First-principles data

DFT (r2SCAN) run on ordered Mg0.25Zn0.75S in P-43m finished: V/N = 20 Å^3/atom
r2SCAN+rVV10 run on ordered Sb2Se1.5S1.5 in P2_1/m finished: V/N = 26 Å^3/atom
r2SCAN+U run on WBO3 in P63/m finished: V/N = 12 Å^3/atom
r2SCAN+rVV10 run on Ca2Ge3Cl2F12 in P1 finished: formation energy = -2.9 eV per atom
r2SCAN+U run on NiB4O7 in Cmcm finished: formation energy = -2.4 eV per atom
MPB, on r2SCAN with the gap of HSE06 run on ZnAl2As2Te in Pmn21 finished: min. pitch of two adjacent waveguides operating at 633 nm = 531 nm
DFT (r2SCAN) run on Sr2AlRhO6 (strontium aluminum rhodium oxide) in Fm-3m finished: maximum local magnetic moment = 0.74 μB, net magnetization = 0.00 T, Fermi-level spin polarization magnitude = 0.00 %, FM stabilisation energy against the most favourable competing order = -13 meV per magnetic atom
Boltzmann equation in r2SCAN+U, with O's mass set to 40 run on 3R-RhCuO2, temperature: 300, mass of: O, mass: 40.0 finished: κC/(κP + κC) at room temperature (phonon BTE, r2SCAN+U, mass substitution on one element) = 0.19 %, proportion of heat-carrying phonon scattering caused by 4-phonon interactions at room temperature (Peierls-Boltzmann equation, r2SCAN with a Hubbard U correction, one element assigned a different mass) = 20.8 %, phonon mean free path at 50% cumulative lattice thermal conductivity at room temperature (BTE, r2SCAN+U, one element's mass changed) = 55.3 nm, a-axis lattice thermal conductivity at room temperature (BTE, r2SCAN+U, atomic mass of one element modified) = 48.18 W/mK, b-axis κL at room temperature (r2SCAN+U, phonon BTE, one element's mass altered) = 48.18 W/mK, phonon thermal conductivity in the c direction at room temperature from the BTE with r2SCAN+U force constants and an artificial mass for one element = 42.68 W/mK
r2SCAN+rVV10 run on HfRhBi in P63mc, no spin finished: V/N = 21 Å^3/atom
Boltzmann equation in PET-MAD, on a structure that the potential relaxed and DFT didn't run on K3CuO2 (potassium copper oxide) in P4_12_12, temperature: 300 finished: average fractional linewidth Γ/ω at room temperature from the phonon BTE with an ML potential = 11.70 %
r2SCAN+rVV10 run on ordered Cs0.875Na0.125Pb in Pa-3, temperature: 300 finished: highest principal lattice thermal conductivity (LTC) at room temperature from an r2SCAN phonon BTE calculation = 0.14 W/mK, r2SCAN-BTE orientationally averaged lattice thermal conductivity at room temperature in the isotopically pure limit = 0.14 W/mK, four-phonon scattering fraction for heat-carrying modes at room temperature from the Boltzmann transport equation with r2SCAN = 15.1 %, phonon mean free path at 50% cumulative lattice thermal conductivity at room temperature (BTE, r2SCAN) = 11.3 nm, r2SCAN-BTE κl ∥ a at room temperature = 0.14 W/mK, lattice thermal conductivity along the b axis at room temperature (BTE, r2SCAN) = 0.14 W/mK
DFT (r2SCAN) run on CdZnSnTe4 in I-4, carriers: holes, per-atom: 0.1 finished: r2SCAN superconducting transition temperature at a doping of 0.1 holes per atom = 0.4 K, r2SCAN superconducting transition temperature from anisotropic theory with 0.1 holes per atom = 0.4 K, e-ph coupling parameter for 0.1 doped holes per atom using the r²SCAN functional = 0.43, ω_log (r2SCAN, 0.1 holes/atom) = 6.2 meV
HSE06+D3 run on HgIn2S4 in R-3m finished: computed Eg (direct) = 0.80 eV, mass density = 5.52 g/cm3, E_compound − E_competing phases = 134 meV/atom; vs measured: HgIn2S4 (spinel, Fd-3m): density = 5.815 g/cm³ (calculated from lattice parameter, X-ray density); HgIn2S4 (Fd-3m): smallest direct gap = 1.75 eV (optical reflection)
r2SCAN+D4 run on ZnCN2 in R-3m finished: V/N = 10 Å^3/atom; vs measured: ZnCN2 (I-42d): volume = 13.16 Å³/atom (293 K, diffraction)
hybrid DFT (HSE06) run on AlTl2Ge3SiBO12 in I-4 finished: computed Eg = 5.6 eV
DFT (r2SCAN) run on BaSrHgGe (barium strontium mercury germanide) in P4/nmm finished: r2SCAN-BTE κl ∥ a at room temperature = 0.68 W/mK, lattice thermal conductivity along the b axis at room temperature (BTE, r2SCAN) = 0.68 W/mK, c-axis lattice thermal conductivity at room temperature from the Boltzmann transport equation with r2SCAN = 0.55 W/mK, phonon mean free path at 50% cumulative lattice thermal conductivity at room temperature (BTE, r2SCAN) = 4.1 nm, r2SCAN-BTE orientationally averaged lattice thermal conductivity at room temperature in the isotopically pure limit = 0.64 W/mK, four-phonon scattering fraction for heat-carrying modes at room temperature from the Boltzmann transport equation with r2SCAN = 14.4 %
r2SCAN+rVV10 run on Cs2Cd2Te3 in I4/m finished: formation energy = -0.8 eV per atom
DFT (r2SCAN) run on intermetallic Mn3Ni5 in Cmmm finished: mass density = 8.28 g/cm3, E_compound − E_competing phases = 29 meV/atom, cohesive energy Ec = 4.34 eV per atom, Fermi-level density of states = 0.62 per eV per atom
r2SCAN+rVV10 run on GeSbTe in P3m1, (0001) slab finished: surface energy σ = 0.2 J m⁻²
hybrid DFT (HSE06) run on In2Ga2Hf5O16 (indium gallium hafnium oxide) in C2/m finished: computed Eg = 5.0 eV
DFT (r2SCAN) run on ErScNb2Ru4 in P4/mmm, (112) surface finished: WF = 4.0 eV
HSE06 with spin-orbit coupling where it matters, at 300 K run on cubic SrGeO3 finished: electron density-of-states effective mass (HSE06) = 0.20 m₀
r2SCAN+rVV10 run on PbSnO3 (lead tin oxide) in R-3 finished: formation energy = -1.7 eV per atom
Boltzmann equation in PET-MAD, on a structure that the potential relaxed and DFT didn't run on WSrSiN4 in P6_3, temperature: 300 finished: four-phonon scattering fraction for heat-carrying phonons at room temperature (BTE, MLIP) = 12.6 %, phonon MFP at 50% of cumulative κL at room temperature from the Boltzmann transport equation with an MLIP = 3.1 nm, c-axis phonon thermal conductivity κph at room temperature (Boltzmann transport equation, MLFF) = 1.60 W/mK
DFT (r2SCAN) run on intermetallic Fe4Ni3Cu in I4/mmm, (1 1 2) slab finished: surface energy σ = 2.5 J m⁻²
DFT (r2SCAN) run on Li5AgTa2Te8 in I-4m2 finished: bulk modulus = 9 GPa
DFT (r2SCAN) run on scheelite HfGeO4 finished: G = 104 GPa, elastic modulus = 273 GPa
hybrid DFT (HSE06) run on ordered Na3BiMgHg0.5Cd0.5O6 in P2 finished: computed Eg = 2.2 eV
r2SCAN+rVV10 run on Ra3SnO (radium tin oxide) in Pm-3m, (1 0 0) slab finished: surface energy σ = 0.7 J m⁻²
DFT (r2SCAN) run on intermetallic GdFeNi2 in P6_3/mmc finished: mass density = 9.16 g/cm3, E_compound − E_competing phases = 14 meV/atom, cohesive energy Ec = 4.74 eV per atom, Fermi-level density of states = 0.60 per eV per atom
DFT (r2SCAN) run on intermetallic LaNiGa2 in C2/m finished: electrical resistivity of a square nanowire 8 nm wide at room temperature (r2SCAN) = 61.4 uOhm cm
r2SCAN+rVV10 with independent particles and HSE06's gap run on SnZn2S2Cl4 in P-4m2 finished: Abbe number = 18.6, polarization anisotropy of the absorption onset = 1.02 eV, high-frequency dielectric constant ε∞ in the independent-particle approximation = 3.97, maximum theoretical power conversion efficiency (PCE) of a solar absorber layer 500 nm thick = 4.0 %, abs. coeff. (589 nm) = 0.00 per μm